DFT results

* CaPbSe2 (R-3m): PBE harmonic mean of the directional hole effective masses 0.295 m_e
* 4H-ZnS, +0.75% biaxial strain in the (0001) plane: r²SCANh calculated E_g 3.48 eV; vs lab value: unstrained ZnS (4H, P63mc): band gap = 3.85 eV
* AlScGaInO6 (Cm), +1.2% biaxial strain in the (001) plane: PBE0 calculated E_g 5.21 eV
* K2RuMoO6 (P4/mmm): PET-OMat-S (machine-learned potential) softest optical mode frequency at q = 0 (negative if unstable) 106.3 1/cm
* Co3RuSi4 (R3), +2% biaxial strain in the (0001) plane, other dimensions held: PBEsol average nearest-neighbour interatomic distance 2.320 angstrom, min. Ru–1NN distance 2.366 angstrom, longest Ru–neighbour distance in the first coordination sphere 2.823 angstrom
* Bi2O2Se (I4/mmm): PBE electron effective mass 0.16 m_e; vs lab value: electron mass = 0.14 m_e (body-centred tetragonal, single crystal, in the basal plane, 10 K, ARPES)
* Al2YLaO6 (I-42m), -1.6% uniaxial strain along [100]: PBEsol mean atomic volume 10.3 Å^3/atom
* Ge5Si2C (P3m1), -3% uniaxial strain along [11-20]: GFN1-xTB (tight binding) electronic DOS in a window of about ±0.2 eV centered on the Fermi energy 0.133 states/eV per atom, elastic strain energy -6.447 meV atom⁻¹, uniaxial stress (tension positive) 0.638 GPa